Computed values

| formula | symmetry | theory | remark | enthalpy of formation [eV per atom] | lab value |
|---|---|---|---|---|---|
| NbPt3S8 | C2/m | r²SCAN+rVV10 | - | -0.63 | - |
| Cu3Ag3Sn2Sb2 | Pm | PET-OMat-S (machine-learned potential) | - | 0.07 | - |
| C12H12Br2Cl2AgN2 | P-1 | r²SCAN+D4 | doubtful: it includes the strain energy of another functional's geometry | -0.14 | - |
| BaMgGa4 | P6/mmm | PBEsol | - | -0.37 | - |
| ZrB2C | R-3m | MACE-MPA-0 (machine-learned potential) | - | -0.45 | - |
| ordered In0.375Ga0.625P0.75As0.25 | R3m | PBEsol | - | -0.27 | - |
| BaSrBiSbO6 | F-43m | MS-PBEl | - | -1.95 | - |
| In3Ga4P6As | R3m | PBEsol | - | -0.28 | - |
| Y2Sc3Ga2N7 | I4mm | PBEsol | - | -1.37 | - |
| BeZnSnGeP4 | Aem2 | PBEsol | doubtful: it relaxed to a cell whose proportions differ from the given one's by over 8% | -0.17 | - |
| TaS2 | Pa-3 | HSE06+D3(BJ) | doubtful: it includes the strain energy of another functional's geometry | -0.77 | TaS2 (P63/mmc): formation enthalpy -354 kJ/mol, or -1.223 eV/atom (powder, Kubaschewski's thermochemical tables) |
| In5Ga3P4As4 | R3m | r2SCAN | - | -0.38 | - |
| WFeCo4Al2 | R-3m | LAK | doubtful: it includes the strain energy of another functional's geometry | -0.25 | - |
| Yb4Bi2O | I4/mmm | MACE-MPA-0 (machine-learned potential) | - | -1.64 | - |
| YHf2N3 | I4/mmm | LDA | doubtful: it includes the strain energy of another functional's geometry | -2.10 | - |
| La2LuScGa4 | P4/mmm | PBEsol | - | -0.59 | - |